Task: estimate the DFT (PBEsol) result for the (110) surface of ordered Sn0.5Si0.5O2 [C2221] (5.1 Å film).
Answer: surface energy per unit area 0.4 J/m²

Task: estimate the revTPSS result for the (001) surface of galena (PbS) (11.9 Å film).
Answer: EA 3.0 eV
Experiment gives PbS (Fm-3m) an electron affinity of 4.6 eV (300 K).

Q: What does DFT (PBEsol) give for In2Al2PAs3 [Pmm2]?
A: The V/N is 25 Å³ per atom.

Task: estimate the DFT (PBE) result for SnGe2SiO8 [Imm2].
Answer: CBM effective mass 0.25 m_0

Q: What does PET-OMAD-S (machine-learned potential) give for AuCuSn2 [P-3m1]?
A: The G_H is 28.21 GPa, the VRH Young's modulus is 76.19 GPa, the elastic stiffness constant C11 is 111.1 GPa, the elastic stiffness constant C12 is 72.71 GPa, the elastic stiffness constant C13 is 62.52 GPa and the elastic stiffness constant C33 is 151.6 GPa.

Task: estimate the DFT (PBEsol) result for 2H-BaMnO3 [P63/mmc].
Answer: V/N 13 Å³ per atom
Measurements on it find a volume of 13.54 Å³/atom (diffraction).

Task: estimate the PBE+D4 result for Ga2SeS [C2/m].
Answer: theoretical lowest direct bandgap 1.177 eV

Task: estimate the SCAN result for Zr2CN [R-3m].
Answer: DOS within ~0.4 eV of E_F 0.238 states/eV per atom

Task: estimate the HSE06@PBE result for the (010) surface of ordered GaAs0.8Sb0.2 [Imm2] (10.2 Å film).
Answer: theoretical lowest direct bandgap 1.178 eV

Task: estimate the DFT (PBE) result for the (11-20) surface of TiNiSi4 [R-3m] (3.7 Å film).
Answer: ⟨d_NN⟩ 2.323 Å, film thickness measured between the outermost atomic centers 2.147 Å and minimum atomic pair distance r_min 2.258 Å

Task: estimate the DFT-LDA result for the (11-20) surface of ordered Si0.5Sn0.5 [P63mc] (8.5 Å film, hydrogen-capped).
Answer: EA 3.5 eV

Q: What does SevenNet-0+D3(BJ) (machine-learned potential) give for zinc-blende InP [F-43m]?
A: The V/N is 26 Å³ per atom.
In experiments on InP (F-43m), the volume is 25.27 Å³/atom (diffraction).

Q: What does DFT (PBEsol) give for the Al_Si defect in willemite-II Si3N4 [I-43d] (1 in 12)?
A: The cell spin magnetic moment is 0.995 μ_B and the highest spin moment of any atom is 0.063 μ_B.

Q: What does PET-OMat-S (machine-learned potential) give for ordered Ta0.5Nb0.5C [C2/m]?
A: The formation energy from the elements is -0.6 eV/atom.

Q: What does HSE06@PBE give for the (111) surface of cubic CdF2 (9.3 Å film)?
A: The EA is 4.6 eV.
In the lab, CdF2 (fluorite, Fm-3m) shows an electron affinity of 4 eV (single crystal, photoemission yield).

Task: estimate the DFT (PBE) result for a neutral F vacancy (next to 1 Mg and 2 Zn) in MgZnF4 [Cmmm] (under -2% of biaxial strain in the (001) plane ({001} on the underlying tetragonal axes), 24-atom cell, from the pure elements) (remark: doubtful: a missing or small moment may come from starting with too little spin, or none).
Answer: formation energy 5.7 eV

Task: estimate the DFT (PBE) result for the C_O defect in Zr4Pd2O [Fd-3m] (1 in 4) (remark: doubtful: it includes the strain energy of another functional's geometry).
Answer: substitution energy E_sub 3.0 eV

Q: What does DFT (PBEsol) give for Nb2Cd3P4 [P-43m]?
A: The DOS within ~0.4 eV of E_F is 0.570 states/eV per atom.

Q: What does r2SCAN+D3(BJ) give for Hf2ZrS2Se4 [Cm]?
A: The theoretical largest E_g near the Fermi energy is 0.937 eV and the theoretical energy gap between occupied and unoccupied states is 0.937 eV.

Task: estimate the DFT-LDA result for the (10-10) surface of WMo2 [P-3m1] (15.3 Å film).
Answer: theoretical E_gap 0.0 eV

Task: estimate the SevenNet-0+D3(BJ) (machine-learned potential) result for RbAuI3 [C2/m].
Answer: V/N 40 Å³ per atom
As measured, it has a volume of 40.85 Å³/atom (295 K, diffraction).

Q: What does r2SCAN meta-GGA give for the neutral V_N defect (site 2 of 8) in SnGe3Si2N8 [Pm] (28-atom cell, from the pure elements) (remark: doubtful: it includes the strain energy of another functional's geometry)?
A: The formation energy is 2.1 eV.

Task: estimate the DFT (PBEsol) result for the neutral Sn_Ti defect in Heusler TiCo2Sn [Fm-3m] (32-atom cell).
Answer: cell spin magnetic moment 14.39 μ_B and highest spin moment of any atom 0.991 μ_B

Task: estimate the SCAN result for CsCrAsPTe7 [P1].
Answer: highest spin moment of any atom 3.113 μ_B

Task: estimate the r2SCAN meta-GGA result for an isolated sheet of BiSbSeTe2.
Answer: EA 4.4 eV

Task: estimate the DFT (PBE) result for the Sn_Sb defect in Ca3NSb [Pm-3m] (1 in 7).
Answer: lattice constant a 4.877 Å, mean dopant–neighbour distance over the 12 closest atoms 3.433 Å and relative variation of the volume per atom 0.223 %

Q: What does DFT (PBEsol) give for In2Al2P3Sb [Pm]?
A: The lattice constant a is 5.847 Å, the lattice parameter b is 4.129 Å and the c-axis length is 8.229 Å.

Task: estimate the DFT (PBE) result for Si4GeC3 [P3m1].
Answer: theoretical E_gap 0.0 eV

Task: estimate the DFT (PBE) result for the (110) surface of Nb3W [Fm-3m] (9.2 Å film).
Answer: DOS within ~0.2 eV of E_F 1.083 states/eV per atom

Task: estimate the r2SCAN meta-GGA result for Cs2CrFeCl6 [C2/m] (remark: doubtful).
Answer: DOS within ~0.4 eV of E_F 0.315 states/eV per atom and spin polarization around the Fermi energy 4.36 %

Q: What does r2SCAN meta-GGA give for the Sn_Mo defect (site 3 of 5) in ordered W0.125Mo0.875N [Pmm2] (1 in 14)?
A: The lattice constant a is 2.851 Å, the lattice parameter b is 11.64 Å, the c-axis length is 4.939 Å, the mean dopant–neighbour distance over the 6 closest atoms is 2.390 Å and the relative variation of the volume per atom is 2.382 %.

Task: estimate the DFT (PBEsol) result for the (100) surface of BaLiTeF [P4/nmm] (6.7 Å film).
Answer: ⟨d_NN⟩ 2.590 Å, film thickness measured between the outermost atomic centers 4.532 Å and minimum atomic pair distance r_min 2.469 Å